Tersoff (force field) gives high tridymite (silicon(IV) oxide) (-2% strain applied along the [1-100] axis) a volume per atom of 18.1 Å3/atom. In the lab, unstrained SiO2 (P63/mmc) shows a volume of 15.23 Å³/atom (diffraction).